We ran hybrid DFT (HSE06) on Ga$_3$Ir$_3$Fe$_3$Ti$_2$Hf (Imm2, No. 44) and found that its average volume per atom is 13.6 Å³/atom.

We ran rVV10 on ordered Sn$_{0.25}$Ge$_{1.75}$Te (Cm, No. 8) and found that its average volume per atom is 30.2 Å³/atom.

As measured, KAuSe (Cmcm) has a volume of 29.27 Å³/atom (diffraction). We ran SevenNet-l3i5 (machine-learned potential) on KAuSe (Cmcm) and found that its average volume per atom is 32.6 Å³/atom.

When TiMnCu4Ga2 (P4/mmm) is calculated with PET-OMat-S (machine-learned potential), the average volume per atom is 13.4 Å³/atom.

When TaIn$_3$O$_4$ (Imm2, No. 44) is calculated with DFT (PBEsol), the average volume per atom is 18.0 Å³/atom.

When CaKSbI$_6$ (P312, No. 149) is calculated with MACE-MPA-0+D3(BJ) (machine-learned potential), the average volume per atom is 44.1 Å³/atom.

We ran PET-OMAD-S (machine-learned potential) on Zr$_3$Sn$_2$Se$_8$ (C2/m, No. 12) and found that its average volume per atom is 26.9 Å³/atom.

We ran DFT (r2SCAN) on La7YHf6 (Amm2) and found that its average volume per atom is 29.7 Å³/atom.